| Formula | Space group | System | Method | Remark | Result | experiment |
|---|---|---|---|---|---|---|
| L12-ordered Pt3Ni | - | - | BLYP | doubtful | spin polarisation near the Fermi level -44.07 % | - |
| trigonal C5Si7 | P3m1, no. 156 | - | r2SCAN+D3(BJ) | - | computed band gap 0.00 eV | - |
| galena (lead(II) sulfide) | - | - | DFT (PBEsol) | - | volume 25.6 Å³/atom | volume 26.15 Å³/atom (diffraction) |
| monoclinic SnSi11 | Cm, no. 8 | -1.5% (001) biaxial strain | SevenNet-l3i5 (machine-learned potential) | - | volume 21.1 Å³/atom | - |
| hexagonal gallium phosphide | - | +2% (0001) biaxial strain | DFT (PBEsol) | - | computed band gap 0.88 eV | GaP (P63mc): band gap 2.19 eV (nanostructure, film, 10 K, photoluminescence excitation) |
| elpasolite Cs2LiLaCl6 | Fm-3m | - | DFT (PBEsol) | - | lowest optical phonon at the zone centre (negative if imaginary) 15.43 cm⁻¹ | - |
| MgZnO2 | P3m1 | - | vdW-DF-cx | - | computed smallest direct gap 1.847 eV | MgZnO2 (alloy, P63mc): band gap 4.5 eV (film) |
| rhombohedral MnSnSe3 | R3, no. 146 | +2% strain applied along the [0001] axis | MACE-MPA-0 (machine-learned potential) | - | energy relative to the unstrained cell 1.460 meV/atom; uniaxial stress, positive in tension 0.945 GPa | - |
| CuSbPCl | P3m1 | - | MACE-MPA-0+D3(BJ) (machine-learned potential) | - | volume 19.6 Å³/atom | - |
| hexagonal GdNi4B | P6/mmm, no. 191 | - | PBE+U | - | energy of formation -0.46 eV/atom | - |
| rhombohedral ordered Ge0.5Sn0.5AlO3 | R3, no. 146 | - | MACE-MPA-0 (machine-learned potential) | - | volume 10.9 Å³/atom | - |
| C15 Be2Ta | - | - | r2SCAN meta-GGA | without LO-TO splitting | top optical phonon 657 cm-1 | - |
| K2TaNbO6 | Pm | - | DFT (PBEsol) | - | volume 12.7 Å³/atom | - |
| ferruccite (NaBF4) | Cmcm | +3.6% shear strain between [010] and [001] | r2SCAN meta-GGA | - | lowest optical phonon at the zone centre (negative if imaginary) 39.86 cm⁻¹; mean electronic relative permittivity 1.757; long-wavelength refractive index (mean over directions) 1.325 | unstrained NaBF4 (Cmcm): refractive index 1.3068 (at 589 nm, greatest principal value, optical mineralogy) |
| tetragonal MgGa2GeN4 | I-4, no. 82 | +3% (110) biaxial strain | PBE0@PBE | - | computed smallest direct gap 3.293 eV | - |
| rhombohedral NaAgTa2O6 | R3, no. 146 | pressure: 2 GPa | DFT (PBEsol) | doubtful | hole mass (harmonic mean over directions) 1.963 m_e | - |
| L10 PtMn | - | - | optB88-vdW | not the ground state | net moment 2.18 μB/atom | - |
| rhombohedral ordered KCl0.5Br0.5 | R-3m, no. 166 | - | DFT (PBEsol) | - | density 2.452 g/cm³; mean distance to the nearest neighbour 3.175 Å; lattice constant a 4.521 Å; lattice constant c 22.21 Å; mean distance from the K site to its 6 nearest neighbours 3.201 Å | - |
| monoclinic AlIn2Ga3As6 | Cm, no. 8 | +2.4% shear, axes [001] and [010] | DFT (PBEsol) | - | energy relative to the unstrained cell 1.701 meV/atom; shear stress 0.923 GPa | - |
| tetragonal Li2BiF5 | I4/m, no. 87 | - | AM05 | - | lowest optical phonon at the zone centre (negative if imaginary) -137.4 cm⁻¹ | - |
| trigonal CsCu3S2 | P-3m1, no. 164 | - | HSE06 hybrid DFT | - | computed band gap 2.23 eV | - |
| HgZnSe2 | P3m1 | - | TPSS | - | energy of formation -0.39 eV/atom | - |
| orthorhombic ordered Sn0.75Si0.25O2 | Immm, no. 71 | - | DFT-LDA | - | hole mass (harmonic mean over directions) 1.394 m_e | - |
| tetragonal ordered Hf0.25Zr0.75O2 | P-42m, no. 111 | - | SevenNet-0+D3(BJ) (machine-learned potential) | - | volume 11.4 Å³/atom | - |
| KHV2O6 | R3 | - | PW91 | doubtful: it includes the strain energy of another functional's geometry | energy of formation -1.97 eV/atom | - |
| orthorhombic Na2CaVF7 | Imma, no. 74 | - | PBE+U | - | net moment 0.18 μB/atom | - |
| rhombohedral Pd2Co3 | R-3m, no. 166 | - | DFT (PBE) | - | density 10.03 g/cm³; mean distance to the nearest neighbour 2.558 Å; lattice constant a 2.652 Å; lattice constant c 31.78 Å; mean distance from the Co site to its 12 nearest neighbours 2.618 Å | - |
| C | Fd-3m | - | HSE06 hybrid DFT | - | computed band gap 5.79 eV | band gap 5.5 eV (diamond, 298 K) |
| tetragonal IrCu | P4/mmm, no. 123 | - | DFT (PBEsol) | - | density of states within about 0.2 eV of the Fermi level 1.486 states/eV per atom; mean Fermi velocity 3.513 10⁵ m/s; shear modulus (Hill average) 82.15 GPa; Young's modulus (Hill average) 223.0 GPa; elastic constant C11 405.9 GPa; elastic constant C12 207.3 GPa | - |
| trigonal ordered SnS0.75SeTe0.25 | P3m1, no. 156 | - | optB88-vdW | - | energy of formation -0.13 eV/atom | - |
| trigonal SbTaC2 | P3m1, no. 156 | - | PBE+D3(BJ) | - | density of states within about 0.4 eV of the Fermi level 0.246 states/eV per atom | - |
| CaCl2-type platinum dioxide | - | +2.4% (001) biaxial strain | PET-OMat-S (machine-learned potential) | - | volume 11.4 Å³/atom | - |